r2SCAN+rVV10 predicts that a (101)-oriented KNdCl₄ surface (P4/mmm) has a surface energy of 0.2 J m-2. the study of adsorption in HSE06 (starting from r2SCAN's structures) gives a (10-14)-oriented ZnAl surface (R-3m) a HSE06 adsorption energy of Cl of -1.23 eV. r2SCAN gives a (0001)-oriented Hg₂Hf₂Zr₂N₃ surface (P-3m1) an electron work function of 4.5 eV. HSE06 with spin-orbit coupling gives La₄Bi₂MgO₄ (I4/mmm) a HSE06 direct–fundamental gap difference including SOC of 0.03 eV and an Eg(HSE06) − Eg(HSE06+SOC) of 0.54 eV. LDA gives a (10-11)-oriented IrPd₁₁Au₄Sn₁₃Sb₃ surface (P3m1) a surface energy of 1.1 J m-2. r2SCAN predicts that a (11-21)-oriented C14 HfAl₂ surface has a surface energy of 1.9 J m-2. r2SCAN+rVV10 predicts that KPtVS₄ (P4₂/mnm) has a magnetic moment of 0.0 μB/atom. r2SCAN+rVV10 predicts that Pb₈Bi₉Te₉ (Imm2) has a K0 of 39 GPa. HSEsol predicts that Mg₃Zn₈SnTe₁₂ (P1) has a formation energy of -0.6 eV atom⁻¹. r2SCAN+U gives Cu₃Ge₂Nb₂O₁₂ (Pn-3) a formation energy of -1.9 eV atom⁻¹. r2SCAN predicts that a (0001)-oriented Zr₅As₃O surface (P6₃/mcm) has a surface energy of 1.3 J m-2. r2SCAN predicts that Mn₅Co₆Si (Immm) has a highest magnetic moment on any atom of 3.08 μB, a net magnetization of 1.81 T, an abs(P(EF)) of 100 % and an E(lowest non-FM order) − E(FM) of 60 meV per magnetic atom. HSE06 predicts that Ge₃Te₂O₁₂ (P2₁3) has a theoretical minimum direct band gap of 4.00 eV, a theoretical fundamental gap including spin–orbit effects of 3.93 eV, a density ρ of 4.36 g/cc and an energy relative to the most stable decomposition products of 44 meV per atom. r2SCAN+rVV10 gives Mo₃Ir₃Pd (P6₃/m) a formation energy of -0.2 eV atom⁻¹. r2SCAN predicts that Mg₅PdCd₄Si₁₀P₂₀ (I-4) has a theoretical energy gap of 0.3 eV. r2SCAN+rVV10 predicts that NaBiTeS (P21/m) has a magnetic moment of 0.0 μB/atom. r2SCAN predicts that LiDyO2 (P21/c) has a formation energy of -3.2 eV atom⁻¹. r2SCAN+rVV10 predicts that KYMgGe₂Se₆ (P312) has a theoretical energy gap of 2.2 eV. r2SCAN+U, at the ground state's structure predicts that YAlBr₆ (C2/c) has a Ce(III) 5d level depth below EC (est.) of 1.00 eV. r2SCAN gives lithium nitride (P6₃/m) a shear modulus of elasticity of 32 GPa and a Young's modulus E of 78 GPa. r2SCAN predicts that Zr₃GeO (Cmcm) has a crystal elongation from the Wulff construction of 1.24, an ECS flatness of 1.03, a proportion of the equilibrium particle surface occupied by the dominant facet type of 41 %, a mean specific surface energy of the Wulff polyhedron of 1.66 J m-2, a formation energy of a 5 nm nanoparticle of -1.394 eV atom⁻¹ and an ECS sphericity of 0.93. r2SCAN predicts that HfTi2Os (Fm-3m) has a density ρ of 11.53 g/cc, an energy relative to the most stable decomposition products of 209 meV per atom, a cohesive energy (E_coh) of 6.19 eV atom⁻¹ and a total density of states (TDOS) at EF of 1.00 per eV per atom. HSE06 gives Cs₂NaYI₆ (P2₁/c) a theoretical minimum direct band gap of 4.37 eV. As measured, Cs2NaYI6 (P21/c) has an optical gap of 3.65 eV (powder, diffuse reflectance). r2SCAN predicts that scheelite lutetium niobate has a density ρ of 7.73 g/cc and a cohesive energy (E_coh) of 7.11 eV atom⁻¹.